Simulation summary

crystal	symmetry	system	functional	computed band gap [eV]	expt.
Si$_{4}$C$_{3}$Ge	P$\bar{4}$3m	at 8 GPa	MS2	0.00	-
ordered HfZrGe$_{0.5}$Si$_{0.5}$	C2	-	WC	0.00	-
TlRb$_{2}$NaF$_{6}$	R$\bar{3}$	-0.75% (0001) biaxial strain	DD-r²SCANH	8.99	-
ordered Cd$_{0.5}$Zn$_{0.5}$S$_{0.5}$Se$_{0.5}$	Pmn2$_{1}$	-	DD-PBE0	2.39	Cd0.5Zn0.5S0.5Se0.5 (wurtzite, P63mc): band gap = 2.43 eV (film, 300 K, optical transmission)
Al$_{3}$CuLu$_{2}$	P3m1	-	rev-vdW-DF2	0.00	-
TiIn$_{2}$CaO$_{6}$	R3	-	DFT-HSE06	4.32	-
ScGe$_{2}$BiSe$_{5}$	P3m1	-	rev-vdW-DF2	0.00	-
AuCo$_{3}$Ca$_{2}$	R$\bar{3}$m	+1% (10$\bar{1}$0) biaxial strain	r²SCAN+rVV10	0.00	-
brookite TiO2	Pbca	-	DFT-HSE06	3.89	band gap = 3.0 eV (brookite)
Ba3V2O8	R-3m	-	DFT-HSE06	5.38	optical gap = 4.0 eV (rhombohedral, fundamental absorption boundary, optical absorption)
Ta$_{4}$Ba$_{5}$O$_{15}$	P$\bar{3}$m1	-	DFT-HSE06	4.53	band gap = 3.98 eV (powder, UV-vis diffuse reflectance)
In$_{3}$ZnPTe$_{2}$Se$_{2}$	P1	-	WC	0.68	-